ordered W0.5Mo0.5S4 (Pc) by r²SCAN+D4 -> bulk modulus 27 GPa
NaSi2N3 (Cmc2_1) by r2SCAN -> bulk modulus 200 GPa
Ag2ZnSnS4 (AZTS) (I-42m) by r2SCAN -> bulk modulus 62 GPa
Zr2YSe (P4/nmm), no spin by r2SCAN -> bulk modulus 80 GPa
Rb2BaTe2O8 (R-3m) by r2SCAN -> bulk modulus 37 GPa
Pt2Ta (I4/mmm) by r2SCAN -> bulk modulus 271 GPa
Cu4PdNiMn2 (P4/mmm) by r2SCAN -> bulk modulus 149 GPa
o-B6S by r²SCAN+rVV10 -> bulk modulus 157 GPa
Fe9O15H4Br (P1) by r²SCAN+U+rVV10 -> bulk modulus 64 GPa
Mo3Al2ScO9 (P-3) by r²SCAN+U -> bulk modulus 214 GPa
InMnZn2CuO5 (R3m) by r²SCAN+U -> bulk modulus 138 GPa
Be15Fe2B2 (R-3m) by r2SCAN -> bulk modulus 160 GPa
OsFeMn2 (P4/mmm) by r2SCAN -> bulk modulus 155 GPa
inverse spinel nickel(II) aluminate (P4_122) by PBEsol -> bulk modulus 220 GPa
GaMn2Ta3N (Fd-3m) by r2SCAN -> bulk modulus 192 GPa
Fe5NiRh3Ga (Amm2) by r2SCAN -> bulk modulus 196 GPa
Li2C2 (dilithium acetylide) (Immm) by r2SCAN -> bulk modulus 44 GPa; vs observed: bulk modulus 39 GPa (powder, synchrotron XRD in a diamond anvil cell)
BiGaO3 (Pnma) by r2SCAN -> bulk modulus 185 GPa
Co5Ba2P4 (C2/m) by r2SCAN -> bulk modulus 90 GPa
InFe2Th2 (Cmmm) by r2SCAN -> bulk modulus 74 GPa
HgNaAs (Pnma) by r2SCAN -> bulk modulus 43 GPa
LiB2H7 (C2) by r2SCAN -> bulk modulus 10 GPa
MgSc2S4 (magnesium scandium sulfide) (C2/m) by r2SCAN -> bulk modulus 78 GPa
YCoGe (Pnma) by r2SCAN -> bulk modulus 94 GPa
CaNaSb (Pnma) by r2SCAN -> bulk modulus 34 GPa
Ti3ScCu3O9 (P3) by r2SCAN -> bulk modulus 113 GPa
BeAl3B6O16H3 (R3m) by r2SCAN -> bulk modulus 220 GPa
Ga2MnCu3Se6 (Fdd2) by r2SCAN -> bulk modulus 66 GPa
Al4CoY (Pmma) by r2SCAN -> bulk modulus 104 GPa
Pt8ReO32PS6 (P2) by r2SCAN -> bulk modulus 33 GPa
CdZn2CrN4 (I-4) by r2SCAN -> bulk modulus 156 GPa
Mo3VNa2K2O12 (Cc) by r2SCAN -> bulk modulus 49 GPa